First-principles data

Calculations on orthorhombic La2Fe2CoPtB4 (C222) (+0.75% uniaxial strain along [001]) with r²SCAN yield a mean atomic volume of 14.2 Å3/atom.
Calculations on tetragonal Mg2CdZnTe4 (I-42m) (+1% biaxial strain in the (001) plane) with PET-MAD-S 1.6+D3(BJ) (machine-learned potential) yield a mean atomic volume of 32.3 Å3/atom.
Calculations on hexagonal Hf6RhGa2 (P-62m) with r²SCAN yield a mean atomic volume of 19.5 Å3/atom.
With PET-OMat-S (machine-learned potential), we obtain for hexagonal SrCoNi4 (P-6m2) a mean atomic volume of 14.5 Å3/atom.
With MACE-MPA-0 (machine-learned potential), we obtain for UFe2P2 (P4/nmm) (+1% biaxial strain in the (001) plane) a mean atomic volume of 13.6 Å3/atom.
With PBEsol, we obtain for hexagonal Ti6HfAl (P-6m2) a mean atomic volume of 17.1 Å3/atom.
Measurements on unstrained C7H5Br2NO2 (P-1) find a volume of 12.35 Å³/atom (293 K, diffraction). Calculations on triclinic C7H5Br2NO2 (P-1) (-1% uniaxial strain along [010]) with rVV10 yield a mean atomic volume of 11.9 Å3/atom.
Calculations on triclinic Cu2CdGeSeS3 (P1) (P1 order with 67% unlike pairs) with PBEsol yield a mean atomic volume of 20.2 Å3/atom.